First-principles data

At the PBE level, cubic Cl₂Sr (initial structure: fluorite) (remark: doubtful: it includes the strain energy of another functional's geometry) shows a ΔE relative to Pnnm of -19.34 meV/atom.
According to rVV10, Ge₇S₈Sn (Cm) (lattice fixed to that of SnGe₇Se₈) has a calculated VBM–CBM gap of 1.37 eV.
At the r2SCAN level, hcp Pd (P63/mmc) shows an average volume per atom of 15.1 Å^3/atom. Experiment gives Pd (Fm-3m) a volume of 14.71 Å³/atom (diffraction).
According to SevenNet-0+D3(BJ) (machine-learned potential), Pb2SnTiO6 (Fm-3m) has an average volume per atom of 13.0 Å^3/atom.
According to SevenNet-l3i5 (machine-learned potential), B7N6As (I-4m2) (remark: doubtful: it relaxed to a cell whose proportions differ from the given one's by over 8%) has a c44 of 139.1 GPa.
According to PBE, pyrochlore Y2Hf2O7 (Fd-3m) (+1% uniaxial strain along [110]) has a strain energy of 0.879 meV/atom and a uniaxial stress σ (positive in tension) of 2.307 GPa.
At the PBEsol+D3(BJ) level, Ba₂F₃H₃Na₂ (P4̄m2) (P = 12 GPa) shows an electron effective mass of 0.84 m₀.
According to PBEsol, cubic perovskite CaO₃Sn has an average volume per atom of 13.0 Å^3/atom. In experiments on CaO3Sn (Pm-3m), the volume is 12.28 Å³/atom (diffraction).
According to PBE+D3(BJ), AsSbSTe2 (R3m) has a crystallographic density Dx of 6.074 g/cc, a mean nearest-neighbour distance of 2.831 Å, a cell parameter a of 4.016 Å, a c of 28.42 Å and an average distance from the As site to its 6 nearest neighbors of 2.789 Å.
At the PBE level, Ga₃InN₄ (P4̄3m) (remark: without LO-TO splitting) shows a highest Γ-point phonon frequency of 631 1/cm.
According to mBJ, CdMg₂S₆Zn₃ (P3m1) has a hole effective mass mh* harmonically averaged over directions of 0.826 m₀.
According to PBEsol, quartz (O₂Si) (P3₂21) has a ΔE relative to I4/mmm of -8.36 meV/atom.